Simulation summary

* CuGa2Te4 in C2: r2SCAN meta-GGA electronic density of states near the Fermi level (within about 0.4 eV) 0.525 states/eV per atom, total energy with respect to the I-42m-ordered phase 0.136 meV per atom
* Ti3Mo5 in P4/mmm, +1.2% biaxial strain in the (110) plane: r2SCAN+SOC calculated energy gap 0.00 eV
* rhombohedral NaLaIn2I6 in R3, rhombohedral, -4.5% [0001] uniaxial strain: SCAN (remark: doubtful) electron effective mass 7.75 mₑ
* cubic Na2LiCoH6 in Fm-3m, cubic: MN12-SX calculated lowest direct band-gap energy E_dir 5.353 eV
* C2N2Se3 in Pnma: r2SCAN+D3(BJ) lowest zone-center optical phonon frequency (negative if imaginary) 29.84 cm⁻¹
* monoclinic Sr3Hg2P4 in C2/m, monoclinic: r2SCAN meta-GGA atomic volume 24.9 A^3/atom
* triclinic C8H6BrN3O2 in P-1, triclinic, pressure: 4 GPa: r2SCAN+D3(BJ) atomic volume 9.0 A^3/atom; vs measured: C8H6BrN3O2 (P-1) at ambient pressure: volume 11.27 Å³/atom (298 K, diffraction)
* tetragonal Ti2NbGa2 in P4/mbm, tetragonal: optB88-vdW (remark: doubtful: it includes the strain energy of another functional's geometry) formation energy -0.37 eV atom⁻¹